trigonal S4 Sn1 Zr1 [P3m1] was studied in PBE+D3(BJ), where its crystal density equals 4.186 g cm⁻³, its mean nearest-neighbour (NN) spacing equals 2.568 angstrom, its a-axis length equals 3.651 angstrom, its c-axis length equals 11.62 angstrom and its average distance from the Zr site to its 6 nearest neighbors equals 2.560 angstrom.

In the lab, Sn (I4/mmm) shows a = 3.182, c = 5.831 Å (diffraction). In the lab, Sn (β (white), I41/amd) shows a density of 7.31 g/cm³ (293 K). bct Sn [I4/mmm] (started as Immm) was studied in PBE, where its crystal density equals 7.110 g cm⁻³, its mean nearest-neighbour (NN) spacing equals 3.317 angstrom, its a-axis length equals 3.999 angstrom, its c-axis length equals 3.467 angstrom and its d_min(Sn–any atom) equals 3.317 angstrom.

cubic Al1 Mn2 O6 Ta1 [Fm-3m] was studied in PBEsol (remark: not the ground state), where its crystal density equals 6.309 g cm⁻³, its mean nearest-neighbour (NN) spacing equals 2.020 angstrom, its a-axis length equals 7.581 angstrom and its average distance from the Mn site to its 12 nearest neighbors equals 2.681 angstrom.

rhombohedral Mg1 Pt1 [R-3m] was studied in r²SCAN, where its crystal density equals 11.36 g cm⁻³, its mean nearest-neighbour (NN) spacing equals 2.710 angstrom, its a-axis length equals 2.970 angstrom, its c-axis length equals 12.59 angstrom and its d_min(Pt–any atom) equals 2.710 angstrom.

As measured, SiO2 (amorphous, fused quartz glass) has a density of 2.2 g/cm³ (293 K). Within PBEsol, SiO2 [I41/amd] is found to have a crystal density of 3.844 g cm⁻³, a mean nearest-neighbour (NN) spacing of 1.766 angstrom, an a-axis length of 3.501 angstrom, a c-axis length of 8.471 angstrom and an average distance from the Si site to its 6 nearest neighbors of 1.779 angstrom.

monoclinic Cd1 Cu1 O6 Zn4 [Cm] was studied in PBE, where its crystal density equals 5.705 g cm⁻³, its mean nearest-neighbour (NN) spacing equals 2.003 angstrom, its a-axis length equals 12.23 angstrom, its unit-cell edge length b equals 3.329 angstrom, its c-axis length equals 7.930 angstrom and its conventional unit-cell parameter β equals 105.8 °.

Within r²SCAN, tetragonal Al1 As2 In6 P5 [I4mm] is found to have a crystal density of 5.716 g cm⁻³, a mean nearest-neighbour (NN) spacing of 2.628 angstrom, an a-axis length of 3.841 angstrom, a c-axis length of 40.19 angstrom and an average distance from the Al site to its 6 nearest neighbors of 2.621 angstrom.

Measurements on MnS (Fm-3m) find a density of 4 g/cm³. hexagonal manganese monosulfide [P63/mmc] was studied in PBEsol (remark: not the ground state; doubtful), where its crystal density equals 5.781 g cm⁻³ and its c-axis length equals 5.717 angstrom.